DFT results

Task: estimate the r2SCAN+U result for Ni7GeO12 (space group C2).
Answer: volume 10 Å³ per atom

Q: What does vdW-DF3-opt2 give for La2Ge3Te5Se3S2 (space group #31)?
A: The volume is 27 Å³ per atom.

Q: What does DFT (r2SCAN) give for FeCoNi2 (space group #123)?
A: The volume is 11 Å³ per atom.

Task: estimate the DFT (r2SCAN) result for B2 MnNi.
Answer: volume 12 Å³ per atom
As measured, it has a volume of 13.23 Å³/atom (diffraction).

Task: estimate the optB86b-vdW result for Li2Ag2ScTe4 (space group #164).
Answer: volume 25 Å³ per atom

Q: What does rev-vdW-DF2 give for PdBi2 (space group I4/mmm)?
A: The volume is 25 Å³ per atom.
When it is measured, the volume is 24.46 Å³/atom (diffraction).

Task: estimate the r2SCAN+U result for CoGaB2O6 (space group #15).
Answer: volume 8 Å³ per atom

Q: What does r2SCAN+U give for Zn3MnO4 (space group #156)?
A: The volume is 12 Å³ per atom.

Q: What does DFT (r2SCAN) give for Rb2Si2O5 (rubidium disilicate) (space group #215)?
A: The volume is 18 Å³ per atom.

Task: estimate the r2SCAN+rVV10 result for Al6C3N2 (space group #166).
Answer: volume 11 Å³ per atom
Experiment gives it a volume of 11.08 Å³/atom (diffraction).

Q: What does DFT (r2SCAN) give for Np2Fe3Co (space group P63/mmc)?
A: The volume is 16 Å³ per atom.

Q: What does DFT (r2SCAN) give for cubic Laves phase LuCo2?
A: The volume is 15 Å³ per atom.
In the lab, it shows a volume of 15.06 Å³/atom (diffraction).

Task: estimate the r2SCAN+rVV10 result for Ga3N2O2F11 (space group #14).
Answer: volume 12 Å³ per atom

Task: estimate the DFT (r2SCAN) result for Ta3WN4 (space group #187).
Answer: volume 11 Å³ per atom

Task: estimate the r2SCAN+rVV10 result for LiCuMo2N4 (space group #160).
Answer: volume 10 Å³ per atom

Q: What does DFT (r2SCAN) give for Sc5CN4 (space group #87)?
A: The volume is 12 Å³ per atom.

Q: What does r2SCAN+rVV10 give for PbGeTeSe (space group #31)?
A: The volume is 28 Å³ per atom.

Task: estimate the hybrid DFT (HSE06) result for YBiO3 (space group #148).
Answer: volume 19 Å³ per atom

Q: What does r2SCAN+U give for FePtO3 (space group #148)?
A: The volume is 11 Å³ per atom.

Q: What does r2SCANh give for AuScS2 (space group #62)?
A: The volume is 21 Å³ per atom.

Task: estimate the r2SCAN+U result for BeFeGeO4 (space group #146).
Answer: volume 12 Å³ per atom

Q: What does vdW-DF3-opt2 give for YTe3Se (space group P4/nmm)?
A: The volume is 29 Å³ per atom.

Task: estimate the DFT (r2SCAN) result for ScPt2Ga4 (space group P63/mmc).
Answer: volume 17 Å³ per atom

Q: What does r2SCAN+rVV10 give for Ag4Sn (space group #11)?
A: The volume is 18 Å³ per atom.